Na2Ga2GeS6 (space group Fdd2, #43) by DFT-PBEsol -> computed widest gap near the Fermi level 2.657 eV, computed gap between filled and empty levels 2.657 eV [measured: band gap = 3.1 eV]